Zn$_7$Sb$_{16}$TeF$_{64}$ (C2/m, monoclinic) | HSE06 | theoretical electronic band gap 2.67 eV
W$_8$Sb$_{16}$O$_{47}$S (P1, triclinic) | r2SCANh | mean atomic volume 14.5 Å3/atom
Nb$_{16}$CsSi$_4$Te$_{16}$ (I4/m, tetragonal) | r2SCAN+rVV10 | compression modulus 28 GPa
Th$_2$PO$_2$ (P$\bar{3}$m1, trigonal) | r2SCAN | magnetization M 0.15 μ_B/atom
NaBa2Nb5O15 (P4bm) | HSE06 | formation enthalpy -2.87 eV atom⁻¹
silicon carbide (SiC) (Cmc2$_1$, orthorhombic), (310) facet | r2SCAN | surface formation energy 2.27 J/m²; vs experiment: SiC (hexagonal, P63mc): mean surface energy 3 J/m²
B-Ta2O5 (C2/c), (11-1) surface | r2SCAN | surface formation energy 1.13 J/m²
NiCuGeAs (R-3m) | r2SCAN+rVV10 | ρ 7.47 g/cm3 | E$_{hull}$ (compound itself excluded from the hull) 218 meV atom⁻¹ | atomization energy per atom 4.01 eV atom⁻¹ | electronic density of states at the Fermi level N(E$_F$) 0.30 per eV per atom
La2Sn2O7 (Fd-3m), neutral O vacancy, O-rich | r2SCAN | E$_{form}$ 4.77 eV
AlIn$_2$K$_3$Te$_6$ (I4/mcm, tetragonal) | r2SCAN with spin-orbit coupling | r²SCAN spin-splitting energy ΔE at the VBM 0.000 meV | r2SCAN k-linear spin-splitting coefficient at the VBM 0.00 eV Å | Rashba character of the spin texture around the valence band maximum in r²SCAN 0.00 % | CBM spin splitting (r2SCAN) 0.000 meV | linear-in-k spin-splitting parameter of the conduction band edge from r²SCAN 0.00 eV Å
HfGe$_8$Si$_3$Se$_{24}$ (P1, triclinic) | r2SCAN+rVV10 | G 13 GPa | Young's modulus 33 GPa
VFeB6 (Pmn21) | r2SCAN | compression modulus 278 GPa
uranyl selenite (UO$_2$(SeO$_3$)) (P2$_1$/m, monoclinic) | r2SCAN+rVV10 | G 24 GPa | Young's modulus 58 GPa
CuLaBaTe$_3$ (Pnma, orthorhombic) | r2SCAN | formation enthalpy -1.53 eV atom⁻¹
barium bismuthate (BaBiO$_3$) (P$\bar{1}$, triclinic) | PBEsol | mean atomic volume 18.3 Å3/atom; vs experiment: BaBiO3 (C2/m): volume 16.35 Å³/atom (diffraction)
OsFe$_6$Re$_4$Ta$_2$ (R$\bar{3}$m, rhombohedral) | r2SCAN | largest atomic magnetic moment 2.42 μB | saturation magnetisation μ_0M_s 0.00 T | absolute DOS spin polarization at E$_F$ 0.00 % | FM stabilisation energy against the most favourable competing order -29 meV per magnetic atom
HgZn2Si3As6 (I212121) | r2SCAN | clamped-ion permittivity ε$_∞$ computed with the r2SCAN functional 12.30
RuZrSe (P4/nmm, tetragonal) | r2SCAN | formation enthalpy -0.77 eV atom⁻¹
GaNaOS (Cmc2$_1$, orthorhombic) | r2SCAN+rVV10 | ρ 3.47 g/cm3 | E$_{hull}$ (compound itself excluded from the hull) -25 meV atom⁻¹ | atomization energy per atom 4.17 eV atom⁻¹
Li3Sr2Bi (R-3m) | r2SCAN+rVV10 | mean atomic volume 29.7 Å3/atom
Ta3Sb (Pm-3n) | r2SCAN | ρ 15.08 g/cm3 | E$_{hull}$ (compound itself excluded from the hull) -7 meV atom⁻¹ | atomization energy per atom 6.77 eV atom⁻¹ | electronic density of states at the Fermi level N(E$_F$) 0.30 per eV per atom
In$_3$GeO$_6$ (Cmc2$_1$, orthorhombic), neutral missing O atom, O-rich chemical potentials | r2SCAN | E$_{form}$ 2.11 eV
CrCaBa$_2$O$_6$ (Fm$\bar{3}$m, cubic) | r2SCAN+U | G 65 GPa | Young's modulus 165 GPa
Ba3Sr3CuSb2 (P-62m), (21-30) surface | r2SCAN (remark: perhaps lowered by a distortion) | surface formation energy 0.47 J/m²
GaNaGeO$_4$ (R3, rhombohedral) | r2SCAN | mean atomic volume 14.1 Å3/atom
RaSr$_2$O$_6$ (C2/c, monoclinic) | HSE06 | theoretical electronic band gap 4.59 eV
Zr6B4AsN3 (P-6m2) | r2SCAN | theoretical electronic band gap 0.00 eV
PtK$_3$HS$_2$O$_6$Cl$_2$ (Cmc2$_1$, orthorhombic) | r2SCAN | magnetization M 0.00 μ_B/atom
Tl$_3$K$_5$O (Immm, orthorhombic), (100) facet | r2SCAN | NH$_3$ adsorption energy ΔE$_{ads}$ in the molecular state from r2SCAN -0.48 eV
WTa$_3$Sn$_2$MgLiO$_{16}$ (Cmm2, orthorhombic) | HSE06 | theoretical electronic band gap 4.12 eV
Zr$_2$CN (I4$_1$/amd, tetragonal) | r2SCAN | ρ 6.89 g/cm3 | E$_{hull}$ (compound itself excluded from the hull) -11 meV atom⁻¹ | atomization energy per atom 7.48 eV atom⁻¹ | electronic density of states at the Fermi level N(E$_F$) 0.22 per eV per atom
UO$_2$Cl$_2$·H$_2$O (P2$_1$/m, monoclinic), spin polarization neglected | r2SCAN+rVV10 | ρ 4.46 g/cm3 | atomization energy per atom 4.81 eV atom⁻¹